With HISS, we obtain for a S substitutional on Cl (S(Cl)) (site 3 of 3) in rhenium chloride (ReCl3) (space group R-3m) (1 in 18) (remark: doubtful: the cells may be in different spin or electronic states, so their differences needn't come from the stated change) a calculated largest energy gap near the Fermi level of 1.850 eV, a calculated E_gap (HOMO-LUMO) of 1.850 eV and a max. atomic spin moment ms of 0.930 μ_B.
When LaZrNO2 (Pnma) is measured, the band gap is 2.8 eV. Calculations on LaZrNO2 (space group Pnma) with DFT (LDA) yield a calculated largest energy gap near the Fermi level of 1.573 eV and a calculated E_gap (HOMO-LUMO) of 1.573 eV.
With DFT-HSE06, we obtain for a S substitutional on Cl (S(Cl)) (2-fold site) in potassium sodium iridium chloride (K2NaIrCl6) (space group I4/m) (1 in 18) a calculated largest energy gap near the Fermi level of 1.257 eV, a calculated E_gap (HOMO-LUMO) of 1.180 eV, a total magnetization of the cell of 1 μ_B and a max. atomic spin moment ms of 0.381 μ_B.
Calculations on a vanadium substitutional on Ti in barium silver titanium fluoride (BaAg2TiF8) (space group P2/m) (1 in 4) with DD-r²SCANH yield a calculated largest energy gap near the Fermi level of 4.755 eV, a calculated E_gap (HOMO-LUMO) of 4.755 eV, a total magnetization of the cell of 1 μ_B and a max. atomic spin moment ms of 0.856 μ_B.
With mBJ, we obtain for Ba3NiO4 (space group R-3c) a calculated largest energy gap near the Fermi level of 1.409 eV and a calculated E_gap (HOMO-LUMO) of 1.409 eV.
With M05, we obtain for Se substituting for Ge in ZrGeO4 (space group I41/a) (1 in 4) a calculated largest energy gap near the Fermi level of 5.140 eV and a calculated E_gap (HOMO-LUMO) of 5.140 eV.
Measurements on undoped MgSiO3 (enstatite, Pbca) find a band gap of 8.8 eV (300 K, normal-incidence specular reflectance). Calculations on a Pb substitutional on Si (Pb(Si)) in HP-clinoenstatite MgSiO3 (1 in 8) with DFT-HSE06 yield a calculated largest energy gap near the Fermi level of 4.225 eV and a calculated E_gap (HOMO-LUMO) of 4.225 eV.
Calculations on a S substitutional on Te (S(Te)) in Al2Ag2Se3Te (space group C2) (1 in 4) with B1WC yield a calculated largest energy gap near the Fermi level of 2.146 eV and a calculated E_gap (HOMO-LUMO) of 2.146 eV.
With HSE06+D3(BJ), we obtain for N substituting for S in HfTiS2Se2 (space group C2/m) (1 in 12) a calculated largest energy gap near the Fermi level of 0.282 eV and a calculated E_gap (HOMO-LUMO) of 0.000 eV.
With r²SCAN0, we obtain for a Pt substitutional on Cu (Pt(Cu)) in chalcopyrite CuBSe2 (1 in 10) (remark: doubtful) a calculated largest energy gap near the Fermi level of 1.679 eV.
Calculations on a vanadium substitutional on Ta in manganese tantalum oxide (Mn2Ta2O7) (space group C2/m) (1 in 6) with r²SCAN50 (remark: not the ground state) yield a calculated largest energy gap near the Fermi level of 6.899 eV, a calculated E_gap (HOMO-LUMO) of 6.899 eV, a total magnetization of the cell of 30 μ_B and a max. atomic spin moment ms of 4.480 μ_B.
Calculations on AlInPAs (space group P1) with DD-r²SCANH yield a calculated largest energy gap near the Fermi level of 2.006 eV and a calculated E_gap (HOMO-LUMO) of 2.006 eV.